First-principles data

* VCsBr3 [#194], ε_biax = +4.5% in the (10-10) plane: SevenNet-l3i5 (machine-learned potential) (remark: not the ground state; without LO-TO splitting) highest zone-center phonon 209 cm-1
* rock-salt CdS, (001) biaxial strain, ε_∥ = +4.5%, ε_⊥ = 0: PBEsol (remark: without LO-TO splitting) highest zone-center phonon 150 cm-1 [experimental value: CdS (F-43m): highest zone-centre phonon 246 cm⁻¹ (film, 4.1 nm, 100 K, in situ resonant Raman)]
* Cu3Au-type Rh3Hf: PBEsol (remark: without LO-TO splitting) highest zone-center phonon 210 cm-1
* NbLiNa2O4 [#187]: SevenNet-l3i5 (machine-learned potential) (remark: without LO-TO splitting) highest zone-center phonon 763 cm-1